formula & symmetry & case & measured & functional & remark & result \\
\hline
intermetallic AlCu & P6̄m2, no. 187 & under uniaxial strain of -2% in the [11̄00] direction & unstrained AlCu (η, C2/m): density = 5.31 g/cm³ & GGA-PBEsol & - & unit cell dimension a 2.726 angstrom; cell length c 4.053 angstrom; ρ 5.674 g cm⁻³; mean nearest-neighbor separation 2.566 angstrom; minimum first-shell coordination distance d_min of Al 2.566 angstrom; maximum first-shell Al–neighbour separation r_max 2.792 angstrom \\
molybdenum iron boride MoFe₂B₄ & Immm, no. 71 & - & a = 2.987, b = 3.097, c = 12.75 Å (single crystal, 293 K, single-crystal X-ray diffraction, on the paper's own axes) & GGA-PBE & - & unit cell dimension a 2.983 angstrom; unit cell dimension b 3.093 angstrom; cell length c 12.59 angstrom; ρ 7.172 g cm⁻³; mean nearest-neighbor separation 1.944 angstrom; minimum first-shell coordination distance d_min of Fe 2.060 angstrom \\
cadmium zinc oxide Cd₃Zn₅O₈ & Pm, no. 6 & - & - & GGA-PBE & - & unit cell dimension a 8.092 angstrom; unit cell dimension b 3.388 angstrom; cell length c 8.145 angstrom; ρ 5.917 g cm⁻³; mean nearest-neighbor separation 2.034 angstrom; lattice angle β of the conventional cell 95.55 degrees \\
niobium copper silicide Nb₅Cu₄Si₄ & I4/m, no. 87 & - & a = 10.191, c = 3.6 Å (tetragonal, X-ray diffraction) & GGA-PBE & - & unit cell dimension a 10.23 angstrom; cell length c 3.612 angstrom; ρ 7.296 g cm⁻³; mean nearest-neighbor separation 2.448 angstrom; minimum first-shell coordination distance d_min of Si 2.343 angstrom; maximum first-shell Si–neighbour separation r_max 2.788 angstrom \\
FeB₂ (iron diboride) & Pnma, no. 62 & ε_biax = +2% in the (010) plane & - & r²SCAN & - & unit cell dimension a 4.888 angstrom; unit cell dimension b 4.744 angstrom; cell length c 3.790 angstrom; ρ 5.855 g cm⁻³; mean nearest-neighbor separation 1.828 angstrom; minimum first-shell coordination distance d_min of B 1.730 angstrom \\
Al1 In1 N1 Sb1 & R3m, no. 160 & - & - & GGA-PBE & - & unit cell dimension a 3.938 angstrom; cell length c 19.90 angstrom; ρ 5.174 g cm⁻³; mean nearest-neighbor separation 2.175 angstrom; minimum first-shell coordination distance d_min of N 1.866 angstrom; maximum first-shell N–neighbour separation r_max 1.866 angstrom \\
strontium nickel manganese oxide SrNiMn₃O₈ & R3̄m, no. 166 & - & - & PBE+U & - & unit cell dimension a 5.861 angstrom; cell length c 18.11 angstrom \\
Ga2AlN2P & P3m1 & -1.5% biaxial strain in the (0001) plane & - & GGA-PBE & - & unit cell dimension a 3.348 angstrom; cell length c 17.05 angstrom; ρ 4.524 g cm⁻³; mean nearest-neighbor separation 2.018 angstrom; minimum first-shell coordination distance d_min of Al 1.911 angstrom; maximum first-shell Al–neighbour separation r_max 1.997 angstrom \\
Ir (iridium) & - & at 8 gigapascals & Ir (Fm-3m) at ambient pressure: density = 22.5 g/cm³ (given as specific gravity); Ir (fcc, Fm-3m) at ambient pressure: a = 3.839 Å (synthetic) & r²SCAN & - & unit cell dimension a 3.827 angstrom; ρ 22.78 g cm⁻³; mean nearest-neighbor separation 2.706 angstrom; minimum first-shell coordination distance d_min of Ir 2.706 angstrom; maximum first-shell Ir–neighbour separation r_max 2.706 angstrom; (V − V0)/V0 -1.989 % \\
intermetallic Ni₃Sn₂Bi₂ & Cm, no. 8 & - & - & GGA-PBEsol & - & unit cell dimension a 12.43 angstrom; unit cell dimension b 4.108 angstrom; cell length c 5.376 angstrom; ρ 10.41 g cm⁻³; mean nearest-neighbor separation 2.620 angstrom; lattice angle β of the conventional cell 105.1 degrees \\
intermetallic CoNi₂Cu & R3m, no. 160 & - & - & GGA-PBEsol & - & unit cell dimension a 2.457 angstrom; cell length c 24.32 angstrom; ρ 9.401 g cm⁻³; mean nearest-neighbor separation 2.439 angstrom \\
Ge1 P2 Yb1 & P3m1, no. 156 & at 1 gigapascals & - & GGA-PBEsol & - & unit cell dimension a 4.347 angstrom; cell length c 5.568 angstrom; ρ 5.606 g cm⁻³; mean nearest-neighbor separation 2.492 angstrom; minimum first-shell coordination distance d_min of P 2.344 angstrom; maximum first-shell P–neighbour separation r_max 2.840 angstrom \\
Ge1 Hf1 Mg2 O6 & R3, no. 146 & ε_biax = +1.5% in the (0001) plane & - & GGA-PBE & - & unit cell dimension a 5.274 angstrom; cell length c 13.87 angstrom; ρ 5.900 g cm⁻³; mean nearest-neighbor separation 1.995 angstrom; minimum first-shell coordination distance d_min of Hf 2.054 angstrom; maximum first-shell Hf–neighbour separation r_max 2.185 angstrom \\
Ca2CdSnCl8 & P4mm & at 1.5 GPa & - & PBE+D3(BJ) & - & unit cell dimension a 4.909 angstrom; cell length c 12.91 angstrom; ρ 3.175 g cm⁻³; mean nearest-neighbor separation 2.681 angstrom; minimum first-shell coordination distance d_min of Ca 2.634 angstrom; maximum first-shell Ca–neighbour separation r_max 3.472 angstrom \\
Cd2 S1 Se1 & P4/mmm, no. 123 & ε_biax = -1% in the (001) plane & - & GGA-PBEsol & - & unit cell dimension a 3.866 angstrom; cell length c 5.570 angstrom; ρ 6.698 g cm⁻³; mean nearest-neighbor separation 2.734 angstrom; minimum first-shell coordination distance d_min of Cd 2.734 angstrom; maximum first-shell Cd–neighbour separation r_max 2.785 angstrom \\
hafnium zirconium iron arsenide Hf₄ZrFeAs₉ & P4/n, no. 85 & - & - & GGA-PBE & - & unit cell dimension a 8.276 angstrom; cell length c 8.152 angstrom \\
tungsten molybdenum selenide WMoSe₄ & P3̄m1, no. 164 & at 1.5 gigapascals & - & rev-vdW-DF2 & - & unit cell dimension a 3.286 angstrom; cell length c 25.56 angstrom; ρ 8.278 g cm⁻³; mean nearest-neighbor separation 2.537 angstrom; minimum first-shell coordination distance d_min of Mo 2.533 angstrom; maximum first-shell Mo–neighbour separation r_max 2.533 angstrom \\
Ge3 Si1 & R3m, no. 160 & - & - & r²SCAN & - & unit cell dimension a 3.966 angstrom; cell length c 19.43 angstrom; ρ 4.630 g cm⁻³; mean nearest-neighbor separation 2.414 angstrom \\
intermetallic FeNi₂ & Cmmm, no. 65 & ε_biax = +0.75% in the (100) plane & unstrained FeNi2 (awaruite, Pm-3m): density = 8.1 g/cm³ (natural mineral, specific gravity, minor Co, S and SiO2) & GGA-PBE & - & unit cell dimension a 3.503 angstrom; unit cell dimension b 10.75 angstrom; cell length c 3.584 angstrom; ρ 8.526 g cm⁻³; mean nearest-neighbor separation 2.497 angstrom; minimum first-shell coordination distance d_min of Fe 2.494 angstrom \\
CoAl (cobalt aluminide) & C2/m, no. 12 & ε_biax = -2% in the (010) plane & unstrained CoAl (B2, Pm-3m): density = 6.14 g/cm³ (from lattice parameters) & GGA-PBE & - & unit cell dimension a 8.305 angstrom; unit cell dimension b 3.917 angstrom; cell length c 4.856 angstrom; ρ 6.025 g cm⁻³; mean nearest-neighbor separation 2.417 angstrom; minimum first-shell coordination distance d_min of Co 2.413 angstrom \\
SrBaTi2O6 & P4/mmm & - & - & GGA-PBE & - & unit cell dimension a 5.643 angstrom; cell length c 3.984 angstrom; ρ 5.455 g cm⁻³; mean nearest-neighbor separation 2.157 angstrom \\
C2 Si1 Ti1 & P3m1, no. 156 & - & - & GGA-PBE & - & unit cell dimension a 3.213 angstrom; cell length c 10.59 angstrom; ρ 3.507 g cm⁻³; mean nearest-neighbor separation 1.942 angstrom \\
eta-carbide W₃Mn₃C & - & - & - & GGA-PBE & - & unit cell dimension a 11.12 angstrom \\
Sc4Al3N7 & R-3m & - & - & r²SCAN & - & unit cell dimension a 3.062 angstrom; cell length c 52.14 angstrom; ρ 4.222 g cm⁻³; mean nearest-neighbor separation 2.137 angstrom; minimum first-shell coordination distance d_min of Al 2.095 angstrom; maximum first-shell Al–neighbour separation r_max 2.096 angstrom \\
molybdenum chromium oxide MoCrO₄ & Cmmm, no. 65 & - & - & GGA-PBE & - & unit cell dimension a 6.544 angstrom \\
Ge3 O8 Si1 & C2/m, no. 12 & under uniaxial strain of +1.5% in the [100] direction & - & GGA-PBEsol & - & unit cell dimension a 8.855 angstrom; unit cell dimension b 5.658 angstrom; cell length c 4.348 angstrom; ρ 5.702 g cm⁻³; mean nearest-neighbor separation 1.829 angstrom; minimum first-shell coordination distance d_min of O 1.786 angstrom \\
Cd1 O7 Si2 Sn1 & C2, no. 5 & ε_biax = +1.5% in the (001) plane & - & GGA-PBE & - & unit cell dimension a 6.959 angstrom; unit cell dimension b 8.770 angstrom; cell length c 4.649 angstrom; ρ 4.798 g cm⁻³; mean nearest-neighbor separation 1.737 angstrom; minimum first-shell coordination distance d_min of Sn 2.070 angstrom \\
Hf1 Pt1 S2 Se2 & C2/m, no. 12 & - & - & PBE+D3(BJ) & doubtful & unit cell dimension a 12.40 angstrom \\
hafnium nickel silicide HfNi₂Si₂ & I4/mmm, no. 139 & under uniaxial strain of -1% in the [001] direction & - & GGA-PBEsol & - & unit cell dimension a 3.726 angstrom; cell length c 9.508 angstrom; ρ 8.856 g cm⁻³; mean nearest-neighbor separation 2.363 angstrom; minimum first-shell coordination distance d_min of Ni 2.236 angstrom; maximum first-shell Ni–neighbour separation r_max 2.236 angstrom \\
LiAgCl2 & R-3m & -2% uniaxial strain along [0001] & - & r²SCAN & - & unit cell dimension a 3.781 angstrom; cell length c 18.56 angstrom; ρ 4.027 g cm⁻³; mean nearest-neighbor separation 2.637 angstrom; minimum first-shell coordination distance d_min of Ag 2.759 angstrom; maximum first-shell Ag–neighbour separation r_max 2.759 angstrom \\
As1 Ga1 In2 Sb2 & P3m1, no. 156 & - & - & GGA-PBE & - & unit cell dimension a 4.491 angstrom; cell length c 11.00 angstrom; ρ 5.337 g cm⁻³; mean nearest-neighbor separation 2.678 angstrom \\
zirconium niobium nitride Zr₂NbN₃ & P3̄m1, no. 164 & - & - & GGA-PBEsol & - & unit cell dimension a 3.183 angstrom; cell length c 7.750 angstrom; ρ 7.749 g cm⁻³; mean nearest-neighbor separation 2.237 angstrom; minimum first-shell coordination distance d_min of Nb 2.216 angstrom; maximum first-shell Nb–neighbour separation r_max 2.216 angstrom \\